Task: estimate the hybrid DFT (HSE06) result for BaAu₂BP [No. 107] (remark: without LO-TO splitting).
Answer: top optical phonon 816 cm⁻¹

Q: What does MS0 give for γ-copper monobromide [No. 216] (at 0.5 GPa)?
A: The volume is 22 Å³ per atom.
As measured, CuBr (F-43m) at ambient pressure has a volume of 23.09 Å³/atom (diffraction).

Q: What does DFT (LDA) give for Cu₃GeN [No. 221]?
A: The volume is 12 Å³ per atom.

Q: What does GAM give for NaGeCl3 [R3c] (remark: doubtful)?
A: The mean electronic relative permittivity is 2.836, the long-wavelength refractive index (mean over directions) is 1.684 and the birefringence (extraordinary less ordinary index) is -0.021.

Task: estimate the HSE06+D3 result for BiSBr (bismuth thiobromide) [No. 11] (-1.6% biaxial strain in the (100) plane).
Answer: lattice constant a 6.333 Å, lattice constant b 4.027 Å, lattice constant c 7.258 Å, density 5.761 g/cm³, mean distance to the nearest neighbour 2.761 Å and shortest distance from S to its first shell of neighbours 2.631 Å
Experiment gives unstrained BiSBr (Pnma) a density of 6.83 g/cm³ (298 K, X-ray).

Q: What does BLYP give for In₆N₃PAs₂ [No. 157] (at 8 GPa)?
A: The density of states within about 0.4 eV of the Fermi level is 0.136 states/eV per atom.

Task: estimate the hybrid DFT (HSE06) result for Ge₃In₂S₆ [No. 160].
Answer: calculated band gap 0.0 eV

Q: What does r2SCAN+rVV10 give for LaRuBiO₆ [No. 149]?
A: The net moment is 0.2 μB per atom.

Q: What does HISS give for Sr₂SiO₄ (distrontium silicate) [No. 139]?
A: The lowest optical phonon at the zone centre (negative if imaginary) is 152.7 cm⁻¹.

Task: estimate the HSE12 result for TlCu₃O₂ [No. 3].
Answer: calculated smallest direct gap 1.019 eV

Q: What does r2SCAN+SOC give for tetragonal iron hemiboride [No. 140] (at 16 GPa)?
A: The density of states within about 0.2 eV of the Fermi level is 0.494 states/eV per atom, the largest spin moment on one atom is 2.330 μB and the largest orbital moment on one atom, in size is 0.049 μB.
In experiments on Fe2B (tetragonal CuAl2-type, I4/mcm) at ambient pressure, the ordered moment is 1.9 μB (for Fe).

Q: What does DFT (r2SCAN) give for ZrNbMoPd [F-43m]?
A: The calculated band gap is 0.0 eV.